Simulation summary

CdBr<sub>2</sub> in Fm-3m
functional: WC
calculated band gap E<sub>g</sub>: 0.16 eV
lab value: CdBr2 (R-3m): band gap = 4.47 eV

Ba<sub>2</sub>CN<sub>2</sub>I<sub>2</sub> in C2/m
functional: DFT-PBEsol
frequency of the lowest Γ-point optical mode (negative values denote imaginary frequencies): 54.11 cm-1
directionally averaged lattice thermal conductivity κ<sub>L</sub> at room temperature: 1.040 W/mK
average lattice thermal conductivity of the isotopically pure crystal at room temperature: 1.039 W/mK
average ε<sub>∞</sub>: 3.941
directionally averaged long-wavelength refractive index: 1.985

Zr<sub>6</sub>PdSb in Pm-3
functional: DFT-r2SCAN
enthalpy of formation: -0.42 eV atom⁻¹

ZrTi<sub>2</sub>SnS<sub>8</sub> in P2/m, +0.75% (001) biaxial strain
functional: HSE12s
calculated band gap E<sub>g</sub>: 0.69 eV

Pt2SSeTe2 in Cm
functional: DFT (LDA)
DOS within ~0.4 eV of E<sub>F</sub>: 0.331 states/eV per atom

BaIrGa<sub>2</sub> in R-3m
functional: DFT-PBEsol
remark: without LO-TO splitting
highest-frequency Γ mode without LO–TO splitting: 203 cm-1

ScCd<sub>3</sub>AlO<sub>6</sub> in R3m, at 4 GPa
functional: DFT-PBEsol
calculated band gap E<sub>g</sub>: 0.63 eV

WP in P-6m2
functional: PET-OMAD-S (machine-learned potential)
volume: 14.2 Å³/atom
lab value: WP (Pnma): volume = 14.39 Å³/atom (diffraction)